Calculated properties

Pb2Sb2O4BrCl (Amm2), -1.6% uniaxial strain along [001]
functional: r2SCAN
remark: without LO-TO splitting
highest zone-center phonon frequency: 568 cm-1

HfZrMn4 (F-43m), -0.5% [110] uniaxial strain
functional: PBEsol
remark: without LO-TO splitting
highest zone-center phonon frequency: 332 cm-1

Ga2PN (P4/mmm)
functional: PBEsol
remark: without LO-TO splitting
highest zone-center phonon frequency: 389 cm-1

NaICl2 (C2/c), (001) in-plane biaxial strain of +2%
functional: PBE0
remark: without LO-TO splitting
highest zone-center phonon frequency: 271 cm-1

PbSn2S2Se (Cmc2_1)
functional: HSE06
remark: without LO-TO splitting
highest zone-center phonon frequency: 232 cm-1

Mg2Si (Fm-3m), +1% biaxial strain in the (111) plane
functional: PBEsol+D3(BJ)
remark: without LO-TO splitting
highest zone-center phonon frequency: 304 cm-1
lab value: unstrained Mg2Si (Fm-3m): highest zone-centre phonon 266.9 cm⁻¹ (300 K, infrared-active TO mode)

TiNb2Si2C5 (P3m1)
functional: r2SCAN
remark: without LO-TO splitting
highest zone-center phonon frequency: 794 cm-1

Na2HfWO6 (R-3)
functional: r2SCAN
remark: without LO-TO splitting
highest zone-center phonon frequency: 939 cm-1

PbRe2O6 (P-31m)
functional: SevenNet-l3i5 (machine-learned potential)
remark: without LO-TO splitting
highest zone-center phonon frequency: 554 cm-1

Rh3Ag2Sb (P-3m1), ε_biax = +2.4% in the (0001) plane, all other strains zero
functional: PET-OMAD-S (machine-learned potential)
remark: without LO-TO splitting
highest zone-center phonon frequency: 208 cm-1

RuPb (Pm-3m), same cell size and shape as RuSn
functional: r2SCAN
remark: without LO-TO splitting
highest zone-center phonon frequency: 174 cm-1

antiperovskite Y3TlC (Pm-3m)
functional: PBEsol
remark: without LO-TO splitting
highest zone-center phonon frequency: 322 cm-1

BaMg2Cu2 (I4/mmm), +1.5% strain along the [001] axis, no transverse cell relaxation
functional: HSE06
remark: without LO-TO splitting
highest zone-center phonon frequency: 219 cm-1

TiRuRh2 (P4/mmm)
functional: MACE-MPA-0 (machine-learned potential)
remark: without LO-TO splitting
highest zone-center phonon frequency: 192 cm-1

MgHgSn2As3P (P1), (001) in-plane biaxial strain of +2.25%
functional: PET-OMat-S (machine-learned potential)
remark: without LO-TO splitting
highest zone-center phonon frequency: 312 cm-1

Nb4Ti2Mo3 (P-3m1)
functional: MACE-MPA-0 (machine-learned potential)
remark: without LO-TO splitting
highest zone-center phonon frequency: 251 cm-1